Task: estimate the DFT-PBE result for TaCrN₂ in P6̄m2, No. 187 (at the lattice parameters of TaVN₂).
Answer: N(E) within ~0.2 eV of EF 0.630 states/eV per atom, average vF 1.885 10⁵ m/s, spin polarisation near the Fermi level 74.80 % and largest on-site spin moment 0.845 μ_B

Task: estimate the DFT (LDA) result for BeNi in Pm3̄m, No. 221.
Answer: N(E) within ~0.2 eV of EF 0.481 states/eV per atom and average vF 4.355 10⁵ m/s

Q: What does r2SCAN+D3(BJ) give for t-elemental selenium?
A: The single-crystal elastic constant C33 is 89.15 GPa, the single-crystal elastic constant C44 is 21.83 GPa and the Hill-averaged Poisson ratio is 0.262.
In the lab, it shows a C33 of 74.1 GPa, a C44 of 18.3 GPa (at room temperature, on a single crystal) and a Poisson's ratio of 0.27 (from measured elastic constants, ultrasonic).

Task: estimate the DFT-PBEsol result for lead metaantimonate in P3̄1m, No. 162 (+1.6% biaxial strain parallel to (101̄0)) (remark: without LO-TO splitting).
Answer: highest optical phonon frequency at Γ 623 cm^-1

Task: estimate the AM05 result for rock-salt titanium(IV) carbide in Fm3̄m, No. 225.
Answer: mean atomic volume 9.9 Å³/atom
As measured, TiC (Fm-3m) has a volume of 10.13 Å³/atom (diffraction).

Task: estimate the PET-OMat-S (machine-learned potential) result for rhombohedral aluminum trifluoride.
Answer: mean atomic volume 11.6 Å³/atom
When AlF3 (R-3c) is measured, the volume is 10.92 Å³/atom (diffraction).

Task: estimate the DFT (LDA) result for ordered AlSe₀.₅S₀.₅ in P6̄m2, No. 187.
Answer: calculated Eg^dir 2.199 eV

Q: What does DFT-PBEsol give for ScNbO4 in P-4m2 (on the lattice of YNbO4)?
A: The nearest-neighbor distance averaged over all atoms is 2.022 Å and the average distance from the Sc site to its 4 nearest neighbors is 2.068 Å.

Task: estimate the vdW-DF result for TaNb₃AsP₃ in Cm, No. 8 (+3% biaxial strain parallel to (001)) (remark: doubtful).
Answer: N(E) within ~0.2 eV of EF 0.163 states/eV per atom

Task: estimate the DFT-PBEsol result for Ru₂PtNi in P4mm, No. 99 (-2.4% biaxial strain parallel to (001)).
Answer: mean atomic volume 12.8 Å³/atom

Task: estimate the DFT-r2SCAN result for HfTiC2 in C2/m (+2.4% biaxial strain in the (100) plane).
Answer: maximum first-shell bond length around carbon 2.345 Å and strain component in the direction normal to (100) -1.244 %

Q: What does DFT-PBEsol give for TaRu₂Al in P4/mmm, No. 123 (+3.6% [100]/[001] shear strain)?
A: The N(E) within ~0.2 eV of EF is 0.245 states/eV per atom and the average vF is 4.455 10⁵ m/s.

Task: estimate the DFT-r2SCAN result for NbSi₆C₇ in R3m, No. 160 (+2% biaxial strain parallel to (0001)).
Answer: N(E) within ~0.4 eV of EF 0.153 states/eV per atom, ΔE vs. the undeformed cell 14.47 meV per atom and mean in-plane stress (negative in compression) 10.17 GPa

Task: estimate the PET-OMat-S (machine-learned potential) result for LiSnTeSe in R3m, No. 160 (remark: without LO-TO splitting).
Answer: highest optical phonon frequency at Γ 232 cm^-1

Q: What does MACE-MPA-0 (machine-learned potential) give for Mg₂CdZnO₄ in P4/mmm, No. 123 (-2% biaxial strain parallel to (110)) (remark: without LO-TO splitting)?
A: The highest optical phonon frequency at Γ is 587 cm^-1.

Task: estimate the DFT-PBEsol result for LiNb₂O₅ in Cmmm, No. 65.
Answer: N(E) within ~0.2 eV of EF 0.198 states/eV per atom, modulus of rigidity (Hill average) 78.36 GPa, Hill-averaged Young's modulus 206.8 GPa, Hill-averaged Poisson ratio 0.319, vL (polycrystal) 7.919 km/s and S-wave velocity of the polycrystalline material 4.079 km/s

Q: What does PBE0@PBE give for ordered In₀.₅Al₀.₅N in Pmn2₁, No. 31 (at the lattice parameters of GaAlN₂)?
A: The calculated VBM–CBM gap is 3.43 eV.
Experiment gives In0.5Al0.5N (alloy, wurtzite, P63mc) an optical gap of 2.56 eV (film, sputtered on sapphire, degenerate n-type 10^20-10^21 cm-3, Burstein-Moss shifted).

Q: What does DFT (LDA) give for CuAu-I ordered GaInAs2 in P-4m2 (-0.5% biaxial strain in the (001) plane)?
A: The mean atomic volume is 24.7 Å³/atom.

Task: estimate the GLLB-SC result for Ag2LiCl2Br in P3m1 (+3% biaxial strain in the (0001) plane, other dimensions held).
Answer: CBM effective mass 0.34 m_0

Q: What does DFT-PBEsol give for Hf₂RuNi in P4/mmm, No. 123 (+2% biaxial strain parallel to (001))?
A: The mean atomic volume is 16.3 Å³/atom.

Q: What does optB88-vdW give for cadmium(II) sulfide in P6̄m2, No. 187?
A: The heat of formation is -0.46 eV/atom.
In the lab, CdS (α (hexagonal), P63mc) shows a formation enthalpy of -162 kJ/mol, or -0.84 eV/atom (298 K).

Task: estimate the DFT-PBE result for a sheet of CaHBr.
Answer: CBM effective mass 0.68 m_0

Q: What does DFT-PBEsol give for CsYSn₂O₆ in I4̄2m, No. 121?
A: The mean atomic volume is 13.5 Å³/atom.

Q: What does DFT-PBEsol give for CoNiAl2 in P4/mmm (at 6 GPa) (remark: without LO-TO splitting)?
A: The highest optical phonon frequency at Γ is 405 cm^-1.